Simulation summary

r2SCAN+U+rVV10 run on Cu2Fe5Li5O12 in C2 finished: ρ = 4.79 g/cm3, energy relative to competing phases = 36 meV atom⁻¹
r2SCAN run on Al3CoCu in P3m1, spin-orbit: if heavy finished: r2SCAN electron-phonon resistivity at 300 K in the lowest-resistivity direction, including any SOC correction = 5.78 μΩ cm, resistivity anisotropy ρ_max/ρ_min (r2SCAN, with any spin-orbit correction) = 1.63, ρph(77 K) from Ziman's formula (r2SCAN, with any SOC correction) = 0.52 μΩ cm, temperature coefficient of the phonon-limited resistivity at 300 K = 0.414 % per K, Drude relaxation time at 300 K (r2SCAN, with any spin-orbit correction) = 32.9 fs, ħω_p (r2SCAN, incl. any SOC correction) = 4.74 eV
isotropic Eliashberg theory in r2SCAN run on D023 zirconium trialuminide in I4/mmm finished: superconducting Tc within the isotropic approximation to Eliashberg theory = 0.0 K
HSE06 run on InGa3N4 in P-43m finished: computed direct band gap = 2.16 eV, computed fundamental gap including spin–orbit effects = 2.15 eV, ρ = 6.40 g/cm3, energy relative to competing phases = 74 meV atom⁻¹ [measured: In0.25Ga0.75N (alloy, wurtzite, P63mc): band gap 2.71 eV (film, spectroscopic ellipsometry)]
HSE06 run on MgSb4Se7 in P-3m1 finished: computed direct band gap = 0.51 eV
r2SCAN+rVV10 run on Aurivillius-phase barium bismuth tantalate in I4/mmm finished: net spin moment = 0.0 μB per atom
Boltzmann equation in r2SCAN+U run on O4TiV2 in Cmmm, temperature: 300 (remark: without scattering by spins) finished: average lattice thermal conductivity at 300 K from the Boltzmann transport equation with r2SCAN+U = 13.59 W/mK, r2SCAN+U BTE phonon thermal conductivity κph in the direction of poorest heat conduction at 300 K = 8.73 W/mK, lattice thermal conductivity anisotropy κ_max/κ_min at 300 K (r2SCAN+U, BTE) = 2.49
r2SCAN+rVV10 run on Ag2HgSSnTe3 in Cm finished: B0 = 40 GPa
r2SCAN run on Fe4NaSb12 in Im-3, wavelength: 633, thickness: 10 finished: minimum principal-axis plasma energy ħω_p,min = 1.64 eV, ωp,mid/ωp,max (principal values) = 1, optical reflectance for 633 nm light = 57 %, −Re(ε)/Im(ε) at a wavelength of 633 nm = 0.00, lightness in CIE L*a*b* colour space = 80, a* (+ red, − green) = -1
r2SCAN run on O6Si2Zr(100) slab in C2/c finished: surface energy = 1.4 J/m²
HSE06+D3 run on Sn2O3 in R-3, temperature: 300 finished: Tr(κL)/3 of the isotope-pure crystal at 300 K from the phonon Boltzmann equation with HSE06 = 19.42 W/mK, fractional four-phonon scattering rate Γ4/Γ_tot of heat-carrying phonons at 300 K from the HSE06 Boltzmann transport equation (BTE) = 3.0 %, MFP below which phonons contribute 50% of κ_lat at 300 K (HSE06, BTE) = 176.8 nm
HSE06 run on ZnGaPS in R3m finished: computed band gap = 2.6 eV
Boltzmann equation in r2SCAN run on CdCu2S2SiTe2 in C2 finished: off-diagonal fraction κOD/κL at 300 K (BTE, r2SCAN) = 1.93 %, κL anisotropy (max/min) at 300 K from the r²SCAN phonon BTE = 1.12, lattice thermal conductivity along the least conductive direction at 300 K (BTE, r2SCAN) = 3.46 W/mK, mean relative phonon linewidth at 300 K (BTE, r2SCAN) = 2.71 %, average lattice thermal conductivity at 300 K (r2SCAN) = 3.73 W/mK
r2SCAN run on wolframite-type scandium orthoniobate finished: largest eigenvalue of κ_lat (r2SCAN, phonon BTE, T = 300 K) = 10.44 W/mK
r2SCAN run on CuMg4Y in Cmmm finished: ρ = 3.14 g/cm3, energy relative to competing phases = -2 meV atom⁻¹, atomisation energy per atom = 2.60 eV atom⁻¹, density of states at the Fermi energy = 0.49 per eV per atom
r2SCAN+rVV10 run on In3Te2 in R-3m finished: plasma frequency ωp along a = 3.36 eV, b-axis plasma frequency = 3.36 eV, ωp (E ∥ c) = 4.85 eV, ħω_p (largest principal component) = 4.85 eV
r2SCAN run on Hf3Ni3Sb4 in I-43d finished: hydrostatic charge constant (dh) = 0.0 pC/N, largest shear component of the piezoelectric tensor dij = 19.5 pC/N, highest piezoelectric coupling k² for thickness-shear vibration = 6.0 %
r2SCAN+rVV10 run on B2Na2O10TeY2 in P2_1/c finished: ρ = 4.36 g/cm3, energy relative to competing phases = -16 meV atom⁻¹, atomisation energy per atom = 5.90 eV atom⁻¹ [measured: density 4.339 g/cm³ (calculated from X-ray cell, X-ray diffraction)]
an index that was given by hand run on hafnium oxysulfide (HfOS) in P2_13, gap: HSE06, wavelength: 193, period: 100, width: 30, height: 150 (remark: with an index that was given by hand) finished: wire-grid PER at 193 nm = 37.3 dB, wire grid polarizer transmission (193 nm) = 23 %, Re(ñ) of the film at 193 nm = 2.53, optical constant k of the film at 193 nm = 1.19
r2SCAN run on CFe3Mo3(100) slab in Fd-3m finished: electron work function = 3.9 eV
Boltzmann equation in r2SCAN run on Mg30CdZnO32 in P4/mmm finished: κL anisotropy (max/min) at 300 K from the r²SCAN phonon BTE = 1.05, lattice thermal conductivity along the least conductive direction at 300 K (BTE, r2SCAN) = 20.53 W/mK, mean relative phonon linewidth at 300 K (BTE, r2SCAN) = 0.94 %, direction-averaged lattice contribution to the thermal conductivity at 300 K from Boltzmann transport theory at the r2SCAN level = 21.26 W/mK, r2SCAN orientationally averaged lattice thermal conductivity κ_lat for 20 nm grains at 300 K = 6.62 W/mK
r2SCAN run on cadmium polonide (CdPo) in F-43m finished: ρ = 6.93 g/cm3, energy relative to competing phases = -220 meV atom⁻¹, atomisation energy per atom = 1.99 eV atom⁻¹, density of states at the Fermi energy = 0.00 per eV per atom [measured: density 7.2 g/cm³ (sphalerite)]
r2SCAN run on Cu2CdGeTe3S in Cm finished: net spin moment = 0.0 μB per atom
r2SCAN run on monoclinic AlNbO4 in C2/m, (40-1) surface finished: surface energy = 0.9 J/m²
r2SCAN+rVV10 run on ScYZn in Pnma finished: ρ = 4.84 g/cm3, energy relative to competing phases = 3 meV atom⁻¹, atomisation energy per atom = 3.69 eV atom⁻¹, density of states at the Fermi energy = 0.25 per eV per atom
r2SCAN run on CaGe2LiNi2(010) slab in Pmn2_1, nonmagnetic calculation finished: surface energy = 1.0 J/m²
r2SCAN+U+rVV10 run on GeO8Ti3 in Cmmm, temperature: 300 finished: r2SCAN+U Boltzmann-transport lattice thermal conductivity κl along the highest-κ direction at 300 K = 9.94 W/mK, directionally averaged isotopically pure lattice thermal conductivity κ_lat at 300 K from the Boltzmann transport equation with r²SCAN+U = 8.55 W/mK, four-phonon scattering fraction for heat-carrying modes at 300 K from the Boltzmann transport equation with r2SCAN+U = 13.4 %, Λ50 (r2SCAN+U phonon BTE, 300 K) = 8.3 nm, r2SCAN+U phonon thermal conductivity in the a direction at 300 K from Boltzmann transport theory = 6.99 W/mK, r2SCAN+U phonon thermal conductivity in the b direction at 300 K from the Boltzmann transport equation = 9.94 W/mK
HSE06 run on Ga2Ru in Fddd finished: lattice thermal conductivity along the most conductive direction at 300 K from the Boltzmann transport equation with HSE06 = 10.81 W/mK
r2SCAN+rVV10 run on chalcopyrite copper gallium ditelluride finished: largest eigenvalue of κ_lat (r2SCAN, phonon BTE, T = 300 K) = 13.14 W/mK
HSE06 run on GaIn3O6 in R3 finished: computed band gap = 3.0 eV
r2SCAN+U run on CaCu2O4Sr in P4/mmm finished: net spin moment = 0.0 μB per atom
r2SCAN, for the best-conducting or the mean polarisation run on Nb4O9Sr2Ta in P4/mmm (remark: above a zero of ε1 at 0.87 eV that is too damped to count) finished: ħω_p of the lowest plasmon (most conductive polarisation or polarisation average) = 2.52 eV